First-principles data

Formula; Space group; System; Functional; Remark; Result; measured
C6H6N2OS2; P2_1; external pressure of 2 GPa; PBEsol+D3(BJ); -; calculated lowest direct bandgap 1.537 eV; -
Fr3CsBrCl3; Amm2; -; HSE06; -; "calculated lowest direct bandgap 5.364 eV; median optical excitation energy 11.85 eV"; -
Pb3ZnTe4; P-43m; -; PBE0; -; calculated lowest direct bandgap 1.971 eV; -
Mg2In2O5; P63/mmc; -; PBEsol+D3; -; calculated lowest direct bandgap 1.701 eV; -
C11H20As2O3; P1; -; HSE06+D3(BJ); -; calculated lowest direct bandgap 4.201 eV; -
Cu2CdSiTe4; Ama2; -; HSE06; -; calculated lowest direct bandgap 1.131 eV; -
B8 BeSe; -; -; GW (G0W0@r²SCAN); -; calculated lowest direct bandgap 3.456 eV; BeSe (zincblende, F-43m): smallest direct gap = 5.5 eV (direct gap at zone centre)
Al3P2As; P3m1; external pressure of 2 GPa; B3PW91; -; calculated lowest direct bandgap 3.757 eV; -
SrZrN2; I-42d; external pressure of 3 GPa; r²SCAN-L; -; calculated lowest direct bandgap 2.782 eV; -
Sn5Se2Te3; Immm; with the lattice vectors of Pb5Se2Te3; r2SCAN; doubtful: the gap is so narrow that the bands may be crossed or inverted; calculated lowest direct bandgap 0.082 eV; -
GeO2; C2/m; -; TM; -; calculated lowest direct bandgap 2.620 eV; GeO2 (rutile, P42/mnm): band gap = 4.68 eV (10 K, optical absorption)
double perovskite Sr2AlNbO6; -; (001) plane strained biaxially by -3%; HSE06; -; "calculated lowest direct bandgap 4.511 eV; ΔE vs. the undeformed cell 25.31 meV per atom; mean in-plane normal stress in the tension-positive convention -12.22 GPa"; -
SnGe4Si7; P3m1; biaxially strained by +3% in the (0001) plane, cell otherwise fixed; HSE06; -; calculated lowest direct bandgap 0.444 eV; -
CuScSe2; P3m1; -; LDA; -; calculated lowest direct bandgap 1.113 eV; -
Ge3H10Cl2N2O4; P-1; -; DD-RSH-CAM; -; calculated lowest direct bandgap 7.724 eV; -
Hg3SeTe2; C2; -; PBEsol; -; calculated lowest direct bandgap 0.477 eV; -
ZrSeS; P-4m2; with the lattice vectors of TiSeS; GFN1-xTB (tight binding); -; calculated lowest direct bandgap 0.171 eV; -
C6H10Cl4N4Pd; P-1; -; mTASK; -; calculated lowest direct bandgap 2.597 eV; -
coesite (SiO2); -; -; HSE06; -; calculated lowest direct bandgap 7.842 eV; SiO2 (P42/mnm): optical gap = 8.75 eV (single crystal, 290 K, optical absorption threshold)
Sc4N2Te3; Pnma; +3% strain applied along the [100] axis; GW (G0W0@PBE); -; calculated lowest direct bandgap 2.008 eV; -
chalcopyrite CuGaTe2; -; -0.5% strain applied along the [110] axis; GW (G0W0@PBE); -; calculated lowest direct bandgap 0.980 eV; unstrained CuGaTe2 (chalcopyrite, I-42d): band gap = 1.23 eV
ScBr2I; C2/m; biaxially strained by +2.4% in the (001) plane, cell otherwise fixed; RS-DDH; -; calculated lowest direct bandgap 4.645 eV; -
Bi4As4Se8TeS3; Pm; -; rev-vdW-DF2; -; calculated lowest direct bandgap 0.202 eV; -
InSbF6; R-3; with the lattice vectors of InAsF6; rSCAN; -; calculated lowest direct bandgap 3.732 eV; -